Simulation summary

| compound | symmetry | functional | remark | compression modulus [GPa] | experimental value |
|---|---|---|---|---|---|
| CaSc2O4 | P21/m | rigid-ion Morse (force field) | - | 129 | - |
| HfTa2Si6 | C222 | PBEsol | - | 180 | - |
| Pb3Si5 | Cm | LDA | - | 63 | - |
| Sn4Sr2Te5S | C2/m | PBEsol | - | 44 | - |
| RuIr2Ba | R3m | PBEsol | - | 113 | - |
| HfGeO4 | I-4m2 | SevenNet-0 (machine-learned potential) | - | 169 | HfGeO4 (I41/a): bulk modulus = 242 GPa (high-pressure angle-dispersive powder X-ray diffraction) |
| CdZn3Ru2Ti6 | I4mm | PBEsol | - | 148 | - |
| MoW2TaAs4 | Amm2 | PET-MAD-S 1.6 (machine-learned potential) | - | 186 | - |
| ZnIrMg | Imma | PBEsol | - | 142 | - |
| Zn2In2MgSr | P-3m1 | PBEsol | - | 47 | - |
| ZnHgSeTe | Cc | PBEsol | - | 51 | - |
| CoLi3O4 | Cmmm | SevenNet-l3i5 (machine-learned potential) | not the ground state | 79 | - |